Simulation summary

Task: estimate the DFT-PBEsol result for hexagonal Pt$_3$W (P6$_3$/mmc, no. 194).
Answer: cell volume per atom 15 Å3/atom

Task: estimate the MACE-MPA-0 (machine-learned potential) result for SrCaSi4 (I-4m2).
Answer: cell volume per atom 22 Å3/atom

Task: estimate the EAM (force field) result for rhombohedral Al$_4$Cu$_2$Ti (R3m, no. 160).
Answer: cell volume per atom 16 Å3/atom

Task: estimate the PET-OMat-S (machine-learned potential) result for Rb2MoCl4Br2 (I4/mmm).
Answer: cell volume per atom 32 Å3/atom

Task: estimate the rVV10 result for triclinic ordered Zr$_{0.5}$Ti$_{0.5}$S$_{0.5}$Se$_{1.5}$ (P1, no. 1).
Answer: cell volume per atom 24 Å3/atom

Q: What does PET-OMat-S (machine-learned potential) give for cubic AlFeMnV (F-43m, no. 216)?
A: The cell volume per atom is 12 Å3/atom.

Q: What does r2SCAN+SOC give for orthorhombic MgPd$_2$ (Pnma, no. 62)?
A: The cell volume per atom is 15 Å3/atom.

Q: What does hybrid DFT (HSE06) give for MgHg2ZnTe4 (P-4m2)?
A: The cell volume per atom is 33 Å3/atom.

Task: estimate the DFT-PBEsol result for monoclinic ordered Hf$_3$Ta$_2$Al$_{0.5}$Ga$_{0.5}$C$_2$ (Cm, no. 8).
Answer: cell volume per atom 16 Å3/atom

Task: estimate the PET-OMat-S (machine-learned potential) result for orthorhombic CoRuSi$_2$Ti$_2$ (Pmn2$_1$, no. 31).
Answer: cell volume per atom 14 Å3/atom

Task: estimate the r2SCAN+D4 result for orthorhombic As$_3$CsRb (Fmmm, no. 69).
Answer: cell volume per atom 38 Å3/atom

As measured, RuTi (Pm-3m) has a volume of 14.47 Å³/atom (diffraction).
Q: What does SevenNet-0 (machine-learned potential) give for CsCl-type RuTi?
A: The cell volume per atom is 15 Å3/atom.

Task: estimate the hybrid DFT (HSE06) result for monoclinic ordered CuInSe$_{0.5}$S$_{1.5}$ (C2, no. 5).
Answer: cell volume per atom 22 Å3/atom

Q: What does PET-OMAD-S (machine-learned potential) give for monoclinic AgAuSn$_8$ (P2/c, no. 13)?
A: The cell volume per atom is 25 Å3/atom.

Task: estimate the hybrid DFT (HSE06) result for tetragonal Ba$_6$In$_4$O$_{10}$SeTe (I4/mmm, no. 139).
Answer: cell volume per atom 19 Å3/atom

Task: estimate the MACE-MPA-0+D3(BJ) (machine-learned potential) result for monoclinic ordered BiTa$_{0.5}$Nb$_{0.5}$O$_4$ (P2, no. 3).
Answer: cell volume per atom 13 Å3/atom

Task: estimate the MACE-MPA-0 (machine-learned potential) result for tetragonal S$_4$Sc$_5$Si (I4/m, no. 87).
Answer: cell volume per atom 18 Å3/atom

Task: estimate the PET-OMat-S (machine-learned potential) result for triclinic La$_4$Pd$_3$PtY$_6$ (P1, no. 1).
Answer: cell volume per atom 28 Å3/atom

Q: What does MS-PBEl give for hexagonal AsCuNb$_6$P (P-6, no. 174)?
A: The cell volume per atom is 16 Å3/atom.

Q: What does SCAN+rVV10 give for tetragonal Ag$_2$AuSe$_4$V (P-42m, no. 111)?
A: The cell volume per atom is 27 Å3/atom.

Task: estimate the PET-MAD-S 1.6 (machine-learned potential) result for GaAl4Sb5 (I-4m2).
Answer: cell volume per atom 29 Å3/atom

When Ni3Sn4 (C2/m) is measured, the volume is 17.86 Å³/atom (diffraction).
Task: estimate the MACE-MPA-0 (machine-learned potential) result for triclinic Ni$_3$Sn$_4$ (P-1, no. 2).
Answer: cell volume per atom 18 Å3/atom

Q: What does PET-OMAD-S (machine-learned potential) give for MgLaSc2Pd4 (R-3m)?
A: The cell volume per atom is 19 Å3/atom.

When MoPt2 (Immm) is measured, the volume is 14.77 Å³/atom (diffraction).
Task: estimate the DFT (r2SCAN) result for monoclinic MoPt$_2$ (C2/m, no. 12).
Answer: cell volume per atom 15 Å3/atom

Q: What does EAM (force field) give for rhombohedral Ag$_3$Al$_3$Cu (R3, no. 146)?
A: The cell volume per atom is 16 Å3/atom.

When ZrSi (Pnma) is measured, the volume is 17.41 Å³/atom (diffraction).
Task: estimate the DFT (r2SCAN) result for α-ZrSi (Pnma).
Answer: cell volume per atom 18 Å3/atom

Task: estimate the PET-MAD-S 1.6 (machine-learned potential) result for tetragonal LaPt$_4$Sc$_2$Y (P4/mmm, no. 123).
Answer: cell volume per atom 20 Å3/atom

Task: estimate the r2SCAN+SOC result for TaPtSi (P21/m).
Answer: cell volume per atom 15 Å3/atom

Q: What does DFT-PBEsol give for tetragonal LaRh$_4$Sn$_6$ (I-42m, no. 121)?
A: The cell volume per atom is 21 Å3/atom.

Q: What does hybrid DFT (HSE06) give for NbPtAg4 (P2/m)?
A: The cell volume per atom is 17 Å3/atom.

Task: estimate the DFT-PBEsol result for TaSe4 (P4/mcc).
Answer: cell volume per atom 22 Å3/atom

Q: What does r2SCAN+SOC give for tetragonal AgRh$_2$Zn$_3$ (P4/mmm, no. 123)?
A: The cell volume per atom is 14 Å3/atom.